[PET-MAD-S 1.6 (machine-learned potential)] monoclinic Mg2SrWO6 [C2/m] (remark: without LO-TO splitting): top optical phonon = 867 cm⁻¹
[r²SCAN] tetragonal PtPd3 [I4/mmm]: energy of formation = -0.02 eV per atom
[r²SCAN] tetragonal NiCuIn4 [P4/mmm]: density of states within about 0.2 eV of the Fermi level = 0.340 states/eV per atom
[PET-OMat-S (machine-learned potential)] trigonal Hg3SeTe2 [P3m1]: volume = 34.9 Å³ per atom
[GGA-PBEsol] BaIrRhO6 [P312], -1% uniaxial strain along [0001] (remark: without LO-TO splitting): top optical phonon = 682 cm⁻¹
[rVV10] trigonal HfMoPtS6 [P3m1]: energy of formation = -0.91 eV per atom
[r²SCAN+D3(BJ)] cubic Ca6HfS8 [Fm-3m]: mean electron mass = 0.55 electron masses
[HSE06] rhombohedral VZn3Ga3 [R-3m]: calculated band gap = 0.00 eV
[MACE-MPA-0 (machine-learned potential)] SrRuO3 [I4/mcm], +2% uniaxial strain along [001]: lowest optical phonon at the zone centre (negative if imaginary) = -52.45 cm⁻¹
[r²SCAN] cubic Mo6IrAl [Pm-3] (remark: doubtful): density of states within about 0.2 eV of the Fermi level = 1.019 states/eV per atom
[r²SCAN] rhombohedral NaRhSSe [R3m]: lattice constant a = 3.675 Å, lattice constant c = 19.82 Å, density = 5.090 g/cm³, mean distance to the nearest neighbour = 2.556 Å
[r²SCAN] Ba2ZnSeO6 [Fm-3m] (remark: doubtful: the gap is so narrow that the bands may be crossed or inverted): calculated smallest direct gap = 0.136 eV
[MS1] rhombohedral ordered MgSe0.4Te0.6 [R3m]: hole mass (harmonic mean over directions) = 0.598 m_e
[r²SCAN] Ba2Ca2SiGeS8 [Pm]: calculated band gap = 2.96 eV
[HSE06] rhombohedral K3Ag3P2 [R-3m]: mean electron mass = 0.32 electron masses
[GGA-PBEsol] W2RuNi [I4/mmm] (remark: without LO-TO splitting): top optical phonon = 253 cm⁻¹
[DD-r²SCANH+SOC] rhombohedral Ba3Bi4O9 [R32]: calculated smallest direct gap = 1.937 eV
[SevenNet-0 (machine-learned potential)] Ba2Pt [R-3m]: volume = 49.7 Å³ per atom
[r²SCAN] Al4NP3 [R3m]: volume = 17.8 Å³ per atom
[GGA-PBEsol] tetragonal NbRh2Cu [P4/mmm], on the lattice of ZrRh2Cu: calculated band gap = 0.00 eV
[r²SCAN] MgZr3Zn2NiAl2 [Amm2]: density of states within about 0.2 eV of the Fermi level = 0.328 states/eV per atom
[r²SCAN] HfVCN [Pmn21]: energy of formation = -0.88 eV per atom
[BEEF-vdW] Ni2AuSn [Fm-3m] (remark: without LO-TO splitting): top optical phonon = 182 cm⁻¹
[HSE06] rhombohedral CaMnF6 [R-3], -3% uniaxial strain along [0001]: lowest optical phonon at the zone centre (negative if imaginary) = 50.51 cm⁻¹
[PBEsol+DMFT] trigonal ordered W0.5Mo0.5SiC2 [P3m1]: largest lasting moment of a d shell in the paramagnet = 0.162 μB, largest instantaneous moment of a d shell = 1.728 μB, mass enhancement of the quasiparticles = 1.081
[r²SCAN] trigonal La2Zn3 [P-3m1], on the lattice of Sr2Zn3: density of states within about 0.2 eV of the Fermi level = 0.939 states/eV per atom, Drude plasma energy (mean over directions) = 3.040 eV, Drude plasma energy (in the basal plane) = 3.514 eV, resistivity times mean free path, ρλ (mean over directions) = 21.50 10⁻¹⁶ Ω m², resistivity times mean free path, ρλ (in the basal plane) = 16.74 10⁻¹⁶ Ω m², resistivity times mean free path, ρλ (along c) = 49.90 10⁻¹⁶ Ω m²
[r²SCAN] rhombohedral Cd4Zn3S5Te2 [R3m], -1% biaxial strain in the (0001) plane: volume = 25.0 Å³ per atom
[HSE06] tetragonal lead scandium niobate [P4/mmm]: calculated band gap = 2.49 eV [measured: Pb2ScNbO6 (alloy, Pm-3m): band gap 3.2 eV (optical absorption edge)]
[r²SCAN+rVV10] orthorhombic Cu2CdPbSe2Te2 [Fmm2], at 2 GPa: volume = 26.8 Å³ per atom
[rSCAN] orthorhombic ordered Ga0.25In0.5Al0.25N [Cmmm]: calculated band gap = 1.14 eV
[HISS] rhombohedral magnesium selenide [R3m], +1% uniaxial strain along [1-100]: calculated band gap = 4.06 eV [measured: unstrained MgSe (zinc blende, F-43m): band gap 4.05 eV (300 K)]
[HISS] tetragonal SbAlO2S [P4mm]: lowest optical phonon at the zone centre (negative if imaginary) = -100.6 cm⁻¹